DFT results

r2SCAN+rVV10 run on Tl2Cu2TiTe4 (C222), temperature: 300 finished: r2SCAN Boltzmann-transport lattice thermal conductivity κ_l along the best-conducting direction at room temperature = 0.48 W/m-K, minimum over directions of the lattice thermal conductivity κ_l at room temperature from r2SCAN Boltzmann transport = 0.22 W/m-K, max/min LTC anisotropy at room temperature (DFT-r2SCAN + BTE) = 2.14, κ_L (avg., isotopically pure, 300 K, r2SCAN-BTE) = 0.38 W/m-K, r2SCAN BTE mode-averaged phonon linewidth normalized by frequency at room temperature = 6.0 %, relative coherence contribution to the lattice thermal conductivity at room temperature (BTE, r2SCAN) = 22 %
r²SCAN run on CoAlO3 (R-3) finished: atomic volume = 9 Å^3/atom
rev-vdW-DF2 run on Cu₂SrO₃ (Cmmm, no. 65) finished: ρ = 5.46 g cm⁻³, signed distance to the hull of all other phases (positive above) = 22 meV atom⁻¹
r2SCAN+rVV10 run on Mo₃CsS₃ (P6₃/m, no. 176) finished: net magnetic moment μ = 0.0 Bohr magnetons per atom
r²SCAN run on Ti₃CaBa₂O₉ (Amm2, no. 38) finished: ρ = 5.33 g cm⁻³, signed distance to the hull of all other phases (positive above) = 24 meV atom⁻¹, energy of cohesion = 6.45 eV atom⁻¹
r2SCAN+D4 run on Ge₂P₂S₆ (P2₁/c, no. 14) finished: ε(0) = 12
r2SCAN+rVV10, from the optical spectrum run on Cu₂NaS₂ (R3̄m, no. 166) finished: plasma frequency of the conduction electrons = 3.16 eV
PBEsol run on TaCaN₂ (R3̄m, no. 166) finished: intrinsic resistivity at 300 K = 40 μΩ-cm
r2SCAN+D4 run on BiLaO₂Br₂ (P2₁/m, no. 11) finished: ρ = 6.89 g cm⁻³, signed distance to the hull of all other phases (positive above) = -7 meV atom⁻¹
r²SCAN run on Co₂ThB₂N (I4/mmm, no. 139) finished: phonon-limited resistivity at room temperature along the most conductive direction (r2SCAN) = 19.25 μΩ-cm
r²SCAN run on ScSBr (Pmmn, no. 59) finished: theoretical Kane energy E_P of the lowest direct interband transition = 0.00 eV
HSE06 run on orthorhombic PdS2 (Pbca) finished: theoretical bandgap = 0.9 eV; vs experiment: band gap = 0.7 eV
r2SCAN, from the optical spectrum run on Nb₂KO₅ (Cmmm, no. 65) finished: plasma frequency of the conduction electrons = 3.81 eV
r2SCAN+rVV10 run on Cs₃TaO₈ (I4̄2m, no. 121) finished: ρ = 5.31 g cm⁻³, energy of cohesion = 4.42 eV atom⁻¹
r²SCAN run on TlLiRb₂F₆ (Fm3̄m, no. 225) finished: wavenumber of the softest optical phonon = 80 cm⁻¹, frequency of the softest polar mode = 95 cm⁻¹, width of the negative-permittivity region between 30 and 330 cm⁻¹ = 102 cm⁻¹
r2SCAN+rVV10 run on Cs2K2CdP2 (R-3m) finished: ρ = 3.07 g cm⁻³, signed distance to the hull of all other phases (positive above) = 8 meV atom⁻¹, energy of cohesion = 2.15 eV atom⁻¹
HSE06 run on LiSH (R3m) finished: theoretical minimum vertical gap between the valence and conduction bands = 5.01 eV
r²SCAN run on Sr2Mg2Hg (I4/mmm) finished: net magnetic moment μ = 0.0 Bohr magnetons per atom
r²SCAN run on AgNbO3 (Ima2) finished: net magnetic moment μ = 0.0 Bohr magnetons per atom
r²SCAN run on VW8AlSi2 (P42/mmc) finished: atomic volume = 15 Å^3/atom
DD-r2SCANH with spin-orbit coupling run on Mo₂ScKO₈ (P3̄m1, no. 164) finished: offset of the lowest direct gap above the band gap computed with DD-r²SCANH = 0.00 eV
linear response in PBEsol run on InTcSc₂ (P4/mmm, no. 123) finished: λ = 0.70
r2SCAN+rVV10 run on SnGaAgSe₄ (I4̄, no. 82) finished: ρ = 5.44 g cm⁻³, signed distance to the hull of all other phases (positive above) = 11 meV atom⁻¹, energy of cohesion = 3.40 eV atom⁻¹; vs experiment: SnGaAgSe4 (tetragonal): density = 5.419 g/cm³ (calculated from X-ray cell)
r2SCAN+rVV10 run on ThYb (Pm3̄m, no. 221) finished: net magnetic moment μ = 0.0 Bohr magnetons per atom